{"compound": "lithium azide", "space_group": "C2/m, no. 12", "lab value": "bulk modulus = 19.1 GPa (equation of state)", "method": "PBEsol, Reuss's bound, as under hydrostatic pressure", "bulk elastic modulus [GPa]": 31}
{"compound": "zircon-type lutetium(III) phosphate", "lab value": "volume = 11.40 Å³/atom (diffraction)", "method": "PBEsol, at 300 K with vibrations, on the crystal relaxed again in that", "average volume per atom [Å³ per atom]": 12}
{"compound": "MnPd", "space_group": "Pm3̄m, no. 221", "method": "vdW-DF3-opt2", "formation energy from the elements [eV atom⁻¹]": -0.3}
{"compound": "rocksalt lanthanum monotelluride", "method": "AM05", "effective isotropic shear modulus μ [GPa]": 22.9, "polycrystalline Young's modulus E [GPa]": 61.0, "effective isotropic Poisson ratio": 0.331, "second-order elastic constant C11 [GPa]": 156, "second-order elastic constant C12 [GPa]": 12.4, "second-order elastic constant C13 [GPa]": 12.4}
{"compound": "orthorhombic calcium metagermanate perovskite", "lab value": "bulk modulus = 194 GPa (GdFeO3-type perovskite, isothermal, from high-pressure compression)", "method": "revPBE", "bulk elastic modulus [GPa]": 154}
{"compound": "beta-Ti3Au", "space_group": "Pm-3n", "method": "revTPSS", "μ_spin(Ti) [μB]": 0.00}
{"compound": "rhombohedral bismuth iron oxide", "space_group": "R3c, no. 161", "method": "LAK", "computed smallest direct band-gap energy Eg,dir [eV]": 2.36}
{"compound": "lithium zinc phosphide", "space_group": "F4̄3m, no. 216", "lab value": "band gap = 2.12 eV (95 K)", "method": "vdW-DF-cx", "computed bandgap energy [eV]": 1.2}
{"compound": "β-NaFeO2-type lithium indium disulfide", "method": "r2SCAN", "formation energy from the elements [eV atom⁻¹]": -1.1}
{"compound": "Th3P4-type trizirconium tetranitride", "method": "r2SCAN", "crystal cohesive energy [eV atom⁻¹]": 6.91}
{"compound": "clinopyroxene CaFeSi₂O₆", "method": "rVV10", "net magnetization [μB/atom]": 0.4}
{"compound": "Li2In2GeS6", "space_group": "Cc", "lab value": "band gap = 3.45 eV", "method": "LAK", "computed bandgap energy [eV]": 2.7}